crystal  symmetry  method  result  lab value
α-silver gallate  R-3m, #166  HSE  computed lowest direct bandgap 3.42 eV; computed fundamental gap including spin–orbit effects 2.01 eV  optical gap 2.38 eV (optical onset); AgGaO2 (β, cristobalite structure, Pna21): band gap 2.18 eV
Ca2NI  P63/mmc  HSE  computed lowest direct bandgap 3.45 eV; computed fundamental gap including spin–orbit effects 3.23 eV  -
strontium vanadium oxide (SrV4O8)  C2/m, #12  HSE  computed lowest direct bandgap 1.95 eV; volumetric mass density 3.93 g/cm³; energy above the convex hull of competing phases 84 meV atom⁻¹  -
K2CeTe3O12  R-3m, #166  HSE  computed lowest direct bandgap 3.48 eV  -
rock-salt potassium bromide  Fm-3m, #225  HSE  computed lowest direct bandgap 5.68 eV  optical gap 6.7 eV (lowest absorption peak)
SbB3O6  C2, #5  HSE  computed lowest direct bandgap 5.83 eV  -
BaSrSi4O4N4  P1, #1  HSE  computed lowest direct bandgap 5.75 eV; volumetric mass density 4.04 g/cm³; energy above the convex hull of competing phases -4 meV atom⁻¹  -
LaPdBi intermetallic  F-43m, #216  r²SCANh  computed lowest direct bandgap 1.04 eV; volumetric mass density 9.13 g/cm³; energy above the convex hull of competing phases -119 meV atom⁻¹  -
sodium metaborate  R-3c, #167  HSE  computed lowest direct bandgap 6.04 eV  -
CaGe2O5  Pbam  HSE  computed lowest direct bandgap 4.88 eV  -
Li2BaGeSe4  I-42m, #121  HSE  computed lowest direct bandgap 2.27 eV  band gap 2.4 eV (tetragonal)
calcium phosphide (Ca5P8)  C2/m, #12  HSE  computed lowest direct bandgap 1.91 eV  -